crystal & symmetry & system & functional & remark & result & measured \\
\hline
Ga$_7$Ni$_3$ & #229 & - & r2SCAN meta-GGA & - & average volume per atom 14.6 Å³ per atom & - \\
GdRh & Pm-3m & (211) surface & r2SCAN meta-GGA & - & work function 3.12 eV & - \\
chalcopyrite InGaP2 & I-42d & gap: HSE06, wavelength: 775, thickness: 500 & r2SCAN with independent particles and HSE06's gap, where absorption reaches 1 per μm & - & threshold energy hν for an absorption coefficient of 1 per micron 2.01 eV & - \\
YSc3O6 & P21/m & - & HSE06 hybrid DFT & - & highest principal lattice thermal conductivity at 300 K from the Peierls–Boltzmann equation with the HSE06 hybrid functional 8.74 W/(m K) & - \\
half-Heusler PtMgSb & - & wavelength: 633, thickness: 10 & DFT (PBEsol) & - & minimum plasma energy over polarizations 6.13 eV; intermediate principal plasma energy normalized to the largest 1; reflectance (633 nm) 33 %; −ε$_1$/ε$_2$ at 633 nm 0.22; L* 56; a* 10 & - \\
BaRe2O8·H2O & P-1 & - & r2SCANh & without LO-TO splitting & maximum zone-center phonon frequency (no LO-TO splitting) 3700 1/cm & - \\
Ga$_4$HgSb$_4$Te & #160 & - & r2SCAN, on the structure from HSEsol & - & electronic contribution to the dielectric constant (r2SCAN) 15.18 & - \\
Ir$_4$Ca$_3$Ge$_4$ & #217 & (100) surface & r2SCAN meta-GGA & - & E$_{surf}$ 1.36 J/m^2 & - \\
FeCuO$_3$ & #148 & (01-12) surface & r2SCAN+U & - & E$_{surf}$ 1.11 J/m^2 & - \\
beta-selenious anhydride & - & - & HSE06+D3 & - & average volume per atom 14.1 Å³ per atom & SeO2 (P42/mbc): volume 14.75 Å³/atom (286 K, diffraction) \\
Cd$_5$Au$_4$Cs$_2$ & #69 & (010) surface & r2SCAN meta-GGA & - & work function 2.32 eV & - \\
Zr3In & P4/mmm & - & r2SCAN+rVV10 & - & average volume per atom 22.8 Å³ per atom & Zr3In (Pm-3m): volume 22.18 Å³/atom (diffraction) \\
DyCl3 & Cmcm & - & r2SCAN+rVV10 & - & incompressibility 32 GPa & - \\
VTi$_2$O$_4$ & #15 & - & r2SCAN+U & - & formation energy per atom -2.83 eV/atom & - \\
Al$_{12}$Si & #204 & - & r2SCAN with the coupling to phonons & - & Sommerfeld coefficient γ (r2SCAN, SOC-corrected where applicable) 16.89 mJ/(mol K²) & - \\
ordered In$_{0.5}$Al$_{0.5}$N & #33 & - & an independent-particle absorption spectrum (r2SCAN+rVV10, shifted to HSE06's gap) & - & maximum theoretical power conversion efficiency (PCE) of a solar absorber layer 30 nm thick 1.9 %; theoretical absorption onset relative to the band gap 0.02 eV; birefringence at a wavelength of 589 nm 0.067; refractive index at 589 nm 2.36 & - \\